Calculations on Ga2Ti3 (P4/mbm) with vdW-DF3-opt2 yield a calculated bandgap of 0.0 eV.
With r2SCAN meta-GGA, we obtain for MgCa2S3 (P-3m1) a directional harmonic mean hole mass ⟨1/mh*⟩⁻¹ of 0.564 m₀, a G_VRH of 43.48 GPa, a modulus of elasticity (Hill average) of 107.2 GPa, an elastic stiffness constant C11 of 120.5 GPa and an elastic stiffness constant C12 of 39.62 GPa.
With PBEsol+SOC, we obtain for CoCu5 (P2/m) a calculated bandgap of 0.0 eV.
With r2SCAN meta-GGA, we obtain for Pb2Cs2AsP (R3m) a directional harmonic mean hole mass ⟨1/mh*⟩⁻¹ of 0.452 m₀.
Calculations on GaLiK2F6 (Fm-3m) (under 7.5 GPa) with PBEsol+D3(BJ) (remark: doubtful) yield a directional harmonic mean hole mass ⟨1/mh*⟩⁻¹ of 2.321 m₀.
With DFT (PBEsol), we obtain for In5P2Bi2Sb (C2) (biaxially strained by +1.5% in the (001) plane) an energy relative to the unstrained structure of 2.604 meV per atom and an avg. in-plane stress (+ = tension) of 1.036 GPa.
With HSE06 hybrid DFT, we obtain for Al4Cu2Ag (R-3m) (at the lattice parameters of AgCu2Sn4) a calculated bandgap of 0.0 eV.
Calculations on B2 InTe with r2SCAN meta-GGA yield a volume of 29 A^3/atom. Measurements on InTe (Fm-3m) find a volume of 29.22 Å³/atom (diffraction).